Simulation summary

crystal & symmetry & system & method & result & measured \\
\hline
AcInN2 & Pnma & - & DFT (r2SCAN) & calculated density 9.23 g/cm^3; cohesive energy per atom 4.61 eV atom⁻¹ & - \\
Rb2InAsTe & Pbcm & - & r²SCAN+rVV10 & theoretical energy gap 1.47 eV & - \\
(11-1)-oriented Ag7Al7BCuTe16 surface & P2 & - & DFT (r2SCAN) & surface energy σ 0.29 J/m² & - \\
La2SbTe & P4/mmm & - & r²SCAN+rVV10 & surface energy of the most stable facet and termination 0.56 J/m²; work function ϕ of the energetically favoured termination of the easiest-to-form crystal face 2.73 eV & - \\
CuHf2O32Sc5Ta8 & C2 & - & hybrid DFT (HSE06) & net magnetization 0.00 μB/atom & - \\
GaO3Sc & C2/m & - & DFT (r2SCAN) & B0 160 GPa & - \\
RuTa4 & I4/m & - & DFT (r2SCAN) & mean atomic volume 17.0 A^3/atom & - \\
CaNa4Pd15 & P4/mmm & interstitial H & BEEF-vdW & change in total magnetization of the cell upon insertion of one H atom 0.00 Bohr magnetons & - \\
Al2Cu7O10 & P-1 & - & r²SCAN+U+rVV10 & site magnetic moment (max.) 0.66 Bohr magnetons; saturation magnetisation μ_0M_s 0.00 T; energy of the lowest non-ferromagnetic order relative to the ferromagnetic state -31 meV per magnetic atom & - \\
O8Sb3Ta & Pc & - & hybrid DFT (HSE06) & theoretical energy gap 3.50 eV & - \\
Ac9BaGe2Se8 & P4/nmm & - & DFT (r2SCAN) & B0 60 GPa & - \\
HO4PSr & P-1 & - & hybrid DFT (HSE06) & theoretical energy gap 7.16 eV & - \\
AsO5Sb & P212121 & - & r²SCAN+rVV10, averaged at 300 K & avg. mh* 7.37 m₀ & - \\
HgOS & Ama2 & - & r²SCAN+rVV10 & modulus of rigidity (G) 10 GPa; Young's modulus (Y) 28 GPa & - \\
CsO8Pd2Rh2 & C2/m & - & DFT (r2SCAN) & mean atomic volume 12.4 A^3/atom & - \\
AlCuTe2 & I-42d & - & an optimally tuned hybrid (PBE-based, with a spin-orbit correction) & theoretical difference between the minimum direct gap and the fundamental gap with the optimally tuned hybrid functional 0.00 eV & - \\
Co4HfMn2Sb4Ta & I-4 & - & DFT (r2SCAN) & B0 133 GPa & - \\
NaBiNiTeO6 & P21 & - & r²SCANh & net magnetization 0.00 μB/atom & - \\
As5Nb8Si11 & Amm2 & - & DFT (r2SCAN) & modulus of rigidity (G) 104 GPa; Young's modulus (Y) 258 GPa & - \\
(110)-oriented CsCl-type RhY surface & - & - & RPBE & RPBE adsorption energy of N -0.45 eV & - \\
Pt2ScZr2 & I4/mmm & - & DFT (PBEsol) & mean atomic volume 18.5 A^3/atom & - \\
trirutile Fe2O6Te & - & - & DFT (r2SCAN) & net magnetization 0.00 μB/atom & - \\
delafossite AgAlO2 & R-3m & - & hybrid DFT (HSE06) & theoretical minimum vertical gap between the valence and conduction bands 4.16 eV; theoretical fundamental gap including spin–orbit effects 2.83 eV; calculated density 6.28 g/cm^3; energy above the lowest-energy combination of other phases -32 meV per atom & band gap 3.2 eV (3-layer polytype, powder, diffuse reflectance) \\
Cr2Hg2V5 & I4/mmm & - & DFT (r2SCAN) & E_f 0.12 eV atom⁻¹ & - \\